Calculations on Co3RuAl4 [Im-3m, cubic] with r2SCAN yield a volume of 11.8 Å³ per atom.
As measured, Na6Mg(SO4)4 (P21/c) has a volume of 12.57 Å³/atom (diffraction). Calculations on Na6Mg(SO4)4 [C2] with r2SCAN+rVV10 yield a volume of 12.1 Å³ per atom.
Calculations on Lu2ZnSe4 [Pnma, orthorhombic] with r2SCAN yield a volume of 25.9 Å³ per atom.
With r2SCAN, we obtain for SrHf2ZrN4 [R-3m] a volume of 12.9 Å³ per atom.
Calculations on Li6ZnGe3Te2S8 [C2, monoclinic] with r2SCAN+rVV10 yield a volume of 21.5 Å³ per atom.
With r2SCAN, we obtain for PbSiC2 [P3m1, trigonal] a volume of 14.1 Å³ per atom.
With r2SCAN+rVV10, we obtain for Cd2Sn2TeI6 [P-3m1, trigonal] a volume of 36.5 Å³ per atom.
Calculations on CaCd2ZnO4 [R-3m, rhombohedral] with r2SCAN yield a volume of 12.3 Å³ per atom.
With HSE06, we obtain for CdGe3O7 [C2, monoclinic] a volume of 11.7 Å³ per atom.
When PbO2 (P42/mnm) is measured, the volume is 13.88 Å³/atom (diffraction). Calculations on plumbic oxide [I4/m, tetragonal] with r2SCAN yield a volume of 17.7 Å³ per atom.
With r2SCAN, we obtain for Cu2GaAlTe4 [Pmn21, orthorhombic] a volume of 27.4 Å³ per atom.
With r2SCAN, we obtain for Ti19AsS36 [P-3m1] a volume of 19.5 Å³ per atom.
With HSE06, we obtain for Li6TaSb17O48 [C2, monoclinic] a volume of 11.1 Å³ per atom.
Calculations on hafnium zirconate [I41/a, tetragonal] with r2SCAN yield a volume of 11.2 Å³ per atom.
Calculations on CsGaTeS [C2/c, monoclinic] with r2SCAN yield a volume of 35.0 Å³ per atom.
Calculations on Ag8Ru8O27 [P1] with r2SCAN yield a volume of 11.7 Å³ per atom.
With r2SCAN+rVV10, we obtain for BaLa2O4 [P63mc, hexagonal] a volume of 17.6 Å³ per atom.
Calculations on K3Y4Te8 [R-3m] with r2SCAN+rVV10 yield a volume of 35.1 Å³ per atom.
Calculations on TiNi6Si [P4/mmm, tetragonal] with r2SCAN yield a volume of 10.9 Å³ per atom.
Calculations on Rb6Fe6SnSi17O48 [P1, triclinic] with r2SCAN+U yield a volume of 15.3 Å³ per atom.
With r2SCAN, we obtain for ThPdSn [F-43m, cubic] a volume of 26.0 Å³ per atom.
Calculations on Ag2ZnCl4 [Fd-3m, cubic] with r2SCAN yield a volume of 23.0 Å³ per atom.
Calculations on ZrGe7O16 [Immm, orthorhombic] with HSE06 yield a volume of 9.7 Å³ per atom.
With r2SCAN, we obtain for Nb3Sb2 [I4/mmm, tetragonal] a volume of 20.9 Å³ per atom.
In the lab, CuNbO3 (C2/m) shows a volume of 13.54 Å³/atom (diffraction). Calculations on CuNbO3 [C2/m, monoclinic] with r2SCAN+rVV10 yield a volume of 13.3 Å³ per atom.
Measurements on Zr2Ni7 (C2/m) find a volume of 12.76 Å³/atom (diffraction). With r2SCAN, we obtain for Zr2Ni7 [Fmmm, orthorhombic] a volume of 12.7 Å³ per atom.
Calculations on Hf2Rh5Ga [Pbam, orthorhombic] with r2SCAN yield a volume of 15.1 Å³ per atom.
Calculations on Na2YBiTe4 [P2/m, monoclinic] with r2SCAN+rVV10 yield a volume of 31.8 Å³ per atom.
With r2SCAN, we obtain for Mg(OH)Br [P3m1] a volume of 14.3 Å³ per atom.
With r2SCAN, we obtain for Rb3GdLu2O6 [P63/mcm, hexagonal] a volume of 16.7 Å³ per atom.
With PBEsol, we obtain for Co16Al14SiB [Cm, monoclinic] a volume of 10.9 Å³ per atom.
Calculations on CsLu2CuTeSe3 [Cmcm, orthorhombic] with r2SCAN+rVV10 yield a volume of 27.2 Å³ per atom.